DFT results

Q: What does PBE give for Li5TaO5 (C2/m)?
A: The crystal density is 4.486 g/cm3, the mean distance to the closest neighbouring atom is 1.974 Å, the lattice parameter along the a axis is 9.820 Å, the lattice constant b is 4.024 Å, the lattice parameter c is 5.847 Å and the β (conventional cell) is 108.7 °.

Task: estimate the GLLB-SC result for Ti4PdPt3Sn4 (P-43m) (on the lattice of Ti4PdPt3Ge4).
Answer: hole eff. mass (directional harmonic avg.) 0.743 mₑ

Q: What does rev-vdW-DF2 give for CuSb4AlTe8 (C2/m) (+2% axial strain in the [010] direction)?
A: The volume is 29.8 Å^3/atom.

Task: estimate the LDA result for AgZr2 (Cmcm).
Answer: average DOS within approximately ±0.4 eV of the Fermi level 1.129 states/eV per atom

Task: estimate the HSE06@PBE result for InAl2As3 (C222) (+1.6% axial strain in the [010] direction).
Answer: calculated lowest direct bandgap 1.745 eV

Q: What does HSE06@PBE give for rutile GeO2 (P42/mnm) (shear strain of +2.25% between the [110] and [001] directions)?
A: The calculated lowest direct bandgap is 3.428 eV.
Measurements on unstrained GeO2 (rutile, P42/mnm) find a band gap of 4.68 eV.

Q: What does GW (G0W0@PBE) give for NaCl?
A: The calculated electronic band gap is 8.06 eV.
When it is measured, the band gap is 9.0 eV (approximate value).

Task: estimate the PBE result for PdNiSi2 (Pmn21).
Answer: lattice parameter along the a axis 3.408 Å, lattice constant b 5.435 Å, lattice parameter c 5.921 Å, crystal density 6.701 g/cm3, mean distance to the closest neighbouring atom 2.357 Å and shortest Ni–neighbor distance in the first coordination shell 2.358 Å

Task: estimate the PBE+rVV10L result for ordered NiGe0.5Si0.5 (Pmc21) (ε_biax = +1.5% in the (001) plane).
Answer: average DOS within approximately ±0.2 eV of the Fermi level 0.316 states/eV per atom, elastic strain energy 3.975 meV per atom and average in-plane stress (σxx + σyy)/2 (tensile > 0) 3.474 GPa

Q: What does MACE-MPA-0 (machine-learned potential) give for BaPbSn2O6 (Pmm2)?
A: The bulk modulus is 119 GPa.

Q: What does PBE give for Ca4PBiO (I4mm) (remark: without LO-TO splitting)?
A: The highest phonon wavenumber at q = 0 (without LO–TO splitting) is 353 cm⁻¹.

Q: What does LDA give for Pb3ZrHf2O9 (P4/mmm) (at 2.5 GPa)?
A: The volume is 13.5 Å^3/atom.

Q: What does LDA give for Sn2OF2 (C2/m) (-2.25% uniaxial strain along [001])?
A: The volume is 17.1 Å^3/atom.
When unstrained Sn2OF2 (C2/m) is measured, the volume is 18.87 Å³/atom (diffraction).

Q: What does LDA give for GaB2N2P (P3m1) (at 12 GPa)?
A: The calculated electronic band gap is 0.55 eV.

Q: What does PBEsol give for a sheet of InSe?
A: The mean 2D Young's modulus is 49.86 N/m.

Q: What does r²SCAN give for NbZr2O6 (P-3m1) (ε_biax = +3.6% in the (0001) plane)?
A: The volume is 11.0 Å^3/atom.

Q: What does PBEsol give for RhAl (Pm-3m) (on the lattice of CoAl)?
A: The elastic modulus C44 is 202.8 GPa, the VRH Poisson's ratio is 0.313, the longitudinal sound velocity vl (polycrystalline) is 8.158 km/s, the isotropic aggregate VS is 4.253 km/s and the Debye temperature from elastic constants is 632.4 K.

Q: What does PBE give for lonsdaleite (C) (P63/mmc)?
A: The minimum optical phonon frequency ω_min at the Γ point (imaginary modes negative) is 526.9 cm⁻¹.

Task: estimate the PBE+U result for Rb2Fe2Zn4O7 (P42/mnm).
Answer: volume 14.2 Å^3/atom

Task: estimate the LDA result for Pb3SO6 (P21/m).
Answer: calculated electronic band gap 2.77 eV

Task: estimate the r²SCAN result for Ta5NbC6 (P-3m1) (remark: doubtful: it includes the strain energy of another functional's geometry).
Answer: heat of formation -0.73 eV per atom

Task: estimate the PBE+D3(BJ) result for LaAl2Ge2 (P-3m1).
Answer: average DOS within approximately ±0.2 eV of the Fermi level 0.350 states/eV per atom

Task: estimate the PBEsol result for Ag (R-3m).
Answer: volume 16.6 Å^3/atom
Measurements on Ag (Fm-3m) find a volume of 17.06 Å³/atom (diffraction).

Task: estimate the PBEsol result for FeTeSe (Pmn21).
Answer: maximum first-shell bond length around iron 2.479 Å